formula; space group; system; theory; remark; result; lab value
tetragonal Ti4CoSi; I422; -; MACE-MPA-0 (machine-learned potential); -; "shear modulus (Hill average) 42.74 GPa; Young's modulus (Hill average) 117.0 GPa; elastic constant C11 212.0 GPa; elastic constant C12 151.6 GPa; elastic constant C13 105.5 GPa; elastic constant C33 197.5 GPa"; -
trigonal K3ClBr2; P-3m1; at 1.5 GPa; r2SCAN meta-GGA; without LO-TO splitting; highest zone-center phonon 185 cm⁻¹; -
rhombohedral MgPb2Sn2S5; R3m; -; DFT (PBEsol); -; lowest optical phonon at the zone centre (negative if imaginary) 36.57 cm⁻¹; -
orthorhombic Y2OS2; Ibam; -; DFT-LDA; -; hole mass (harmonic mean over directions) 0.435 m_e; -
hexagonal Y3AgZn3Si2; P-62m; -; DFT (PBEsol); -; bulk modulus 94 GPa; -
high-temperature hexagonal barium aluminum oxide; -; +0.75% uniaxial strain along [1-100]; HSE06 hybrid DFT; -; mean transverse strain -0.198 %; -
tetragonal TiAgCu; I4mm; -; AM05; -; formation energy 0.0 eV per atom; -
trigonal KLiCdO2; P3m1; -; DFT (PBEsol); -; electron effective mass 0.29 electron masses; -
rhombohedral Lu2In2S; R-3m; -; SevenNet-l3i5 (machine-learned potential); -; bulk modulus 49 GPa; -
monoclinic CuSbTe; C2/c; -; PET-OMat-S (machine-learned potential); -; bulk modulus 31 GPa; -
PtRh3; Cmmm; -; r²SCAN+D3(BJ)-ATM+SOC; -; "density of states within about 0.2 eV of the Fermi level 1.382 states/eV per atom; mean Fermi velocity 4.137 10⁵ m/s"; -
Sn2TaSe4Te2; C2/m; +0.5% biaxial strain in the (001) plane; rVV10; -; theoretical band gap 0.0 eV; -
monoclinic NiC2N2SeS; Cm; -1.5% uniaxial strain along [010]; HISS; -; largest spin moment on one atom 1.621 μB; -
orthorhombic ordered Cd0.4Hg0.4Zn0.2Te; Imm2; -; DFT (PBEsol); -; bulk modulus 43 GPa; -
Pd5Ag; P4/mmm; -; DFT (PBEsol); -; "resistivity from phonons at 300 K (in the basal plane) 11.18 μΩ cm; resistivity from phonons at 300 K (along c) 15.16 μΩ cm; electron-phonon coupling constant λ 0.292; electrons' mean free path at 300 K 9.049 nm"; -
Cu5Ga; Cmmm; -1% biaxial strain in the (001) plane; DFT (PBEsol); -; lowest optical phonon at the zone centre (negative if imaginary) 143.1 cm⁻¹; -
wurtzite indium monoarsenide; -; -1.6% uniaxial strain along [0001]; rev-vdW-DF2; -; volume 29 Å³ per atom; unstrained InAs (F-43m): volume = 27.79 Å³/atom (diffraction)
hexagonal Mg3Ir2RhSi3; P-62m; -; SG4; -; density of states within about 0.2 eV of the Fermi level 0.436 states/eV per atom; -
rhombohedral Ag2SnTeO6; R3; -; r2SCAN meta-GGA; -; theoretical band gap 0.6 eV; -
rhombohedral magnesium germanium nitride; R-3m; -0.5% uniaxial strain along [11-20]; DFT (PBEsol); -; "lowest optical phonon at the zone centre (negative if imaginary) 212.0 cm⁻¹; lattice thermal conductivity across the c axis at 300 K 20.55 W/(m K); mean lattice thermal conductivity at 300 K with a single isotope of each element 19.84 W/(m K)"; -
monoclinic MoAlOCl4; C2/m; -; r²SCAN+rVV10; -; mean distance from the Al site to its 8 nearest neighbours 2.962 Å; -
CsAsTe2; R3m; -; DFT-LDA; -; hole mass (harmonic mean over directions) 0.814 m_e; -
tetragonal BaNiSn3; I4mm; -1% biaxial strain in the (001) plane; HSE06 hybrid DFT; -; volume 25 Å³ per atom; -
monoclinic Bi3SbSe6; Pm; -; r²SCAN+D3(BJ); -; electron effective mass 0.15 electron masses; -
Zr4V4SnGe3; I4mm; -; r2SCAN meta-GGA; -; theoretical band gap 0.0 eV; -
hexagonal Zr6Ga2Al; P-62m; -; r2SCAN meta-GGA; -; volume 21 Å³ per atom; -
hexagonal PbZnSSe; P6_3mc; at 1 GPa; TPSSh; -; theoretical smallest direct gap 2.036 eV; -
MgHg2Zn2Se5; I-4m2; -; DFT (PBEsol); -; lowest optical phonon at the zone centre (negative if imaginary) 17.68 cm⁻¹; -
tetragonal Au2In3Sn; P-4m2; -; PET-OMat-S (machine-learned potential); without LO-TO splitting; highest zone-center phonon 133 cm⁻¹; -
YNbSe4; C2/c; +1% biaxial strain in the (010) plane; DFT (PBEsol); -; lowest optical phonon at the zone centre (negative if imaginary) 43.74 cm⁻¹; -
monoclinic hafnium trisulphide; P2_1/m; -; HSE06+D3; -; volume 21 Å³ per atom; -
orthorhombic TiMoPtNi; Pmmm; on the lattice of VMoPtNi; DFT (PBEsol); -; "density of states within about 0.2 eV of the Fermi level 0.729 states/eV per atom; mean Fermi velocity 4.096 10⁵ m/s; largest spin moment on one atom 0.000 μB; Drude plasma energy (mean over directions) 5.647 eV; resistivity times mean free path, ρλ (mean over directions) 8.055 10⁻¹⁶ Ω m²"; -